Calculated properties

According to DFT-PBEsol, low-cristobalite AlPO₄ [#20] has a volume of 15.2 Å³ per atom. In the lab, AlPO4 (P3121) shows a volume of 12.86 Å³/atom (diffraction).

According to HSE06+D3(BJ), orthorhombic InSbS₃ [#36] (under uniaxial strain of +2.4% in the [010] direction) has a calculated VBM–CBM gap of 1.10 eV.

According to DFT (LDA), Mg4HgO5 [I4/m] has a lowest optical phonon frequency at Γ (imaginary shown as negative) of 113.3 cm-1.

At the r²SCAN+D3(BJ)-ATM level, monoclinic Mg₄TaNbN₆ [#5] shows a heat of formation of -1.32 eV atom⁻¹.

According to HSE06@PBE, Mg2NF [I41/amd] (+1% biaxial strain in the (110) plane) has a calculated minimum direct band gap of 3.490 eV.

According to HSE03, monoclinic Os₂O₅ [#12] has a calculated VBM–CBM gap of 0.00 eV.

According to GAM, tetragonal Rb₄SSe [#123] ((001) plane strained biaxially by +1%, remaining dimensions unchanged) has a calculated VBM–CBM gap of 1.52 eV.

According to r²SCANh+SOC, clausthalite (PbSe) (at a pressure of 6 GPa) (remark: doubtful: the gap is so narrow that the bands may be crossed or inverted) has a calculated minimum direct band gap of 0.144 eV. As measured, PbSe (rocksalt, Fm-3m) at ambient pressure has a smallest direct gap of 0.29 eV (300 K, direct).

At the DFT-r2SCAN level, HfTiTa2Ge2 [I4mm] shows a DOS within ~0.4 eV of EF of 0.494 states/eV per atom.

At the rev-vdW-DF2 level, RuMo3CN [Imm2] shows a DOS within ~0.2 eV of EF of 0.515 states/eV per atom.

According to SevenNet-0 (machine-learned potential), orthorhombic LiGaSSe [#24] (ε_biax = -2% in the (010) plane) has a volume of 21.8 Å³ per atom.

According to rev-vdW-DF2, orthorhombic B₄PAsSb₂ [#25] (remark: doubtful: the gap is so narrow that the bands may be inverted) has a directional harmonic mean hole mass ⟨1/mh*⟩⁻¹ of 0.238 mₑ.

According to LDA+SOC, Ta2WTi [Fm-3m] (on the lattice of Ta2WRu) (remark: doubtful) has a ⟨vF⟩ of 4.942 10⁵ m/s.

According to DFT-r2SCAN, triclinic BaCu₂GeS₃Se [#1] (ε_biax = +1% in the (100) plane) has a lowest optical phonon frequency at Γ (imaginary shown as negative) of 37.11 cm-1.

At the DFT-PBEsol level, tetragonal ZrMoN [#129] (remark: without LO-TO splitting) shows a highest optical phonon frequency at Γ of 562 cm-1.

According to DFT-r2SCAN, tetragonal Co₂B [#140] (at a pressure of 8 GPa) has a lowest optical phonon frequency at Γ (imaginary shown as negative) of 168.4 cm-1.